Sr2PCl (R-3m) | DFT-LDA | conduction-band effective mass: 0.41 mₑ
InMg3Ge8 (R-3m, #166) | DFT (PBEsol) | atomic volume: 21.4 Å^3/atom
wurtzite boron phosphide, uniaxial strain ∥ [0001]: -3.6%, transverse dimensions constant | GFN1-xTB (tight binding) | E(ε) − E(0): 21.90 meV atom⁻¹ | tension-positive uniaxial stress: -16.91 GPa
NiBaPF (P4/nmm, #129) | DFT (PBEsol) | atomic volume: 18.1 Å^3/atom
TaHfCS (P-6m2, #187) | r2SCAN+SOC | atomic volume: 14.1 Å^3/atom
delta-SnAu, uniaxial strain ε = +0.5% along [0001] | r2SCAN meta-GGA | frequency of the lowest Γ-point optical mode (negative values denote imaginary frequencies): 49.24 1/cm
CdCu2SiSe2Te2 (C2, #5) | HISS | calculated band gap: 1.84 eV
YRbS2 (P63/mmc, #194) | r2SCAN meta-GGA | atomic volume: 27.4 Å^3/atom; vs measured: YRbS2 (R-3m): volume = 26.95 Å³/atom (302 K, diffraction)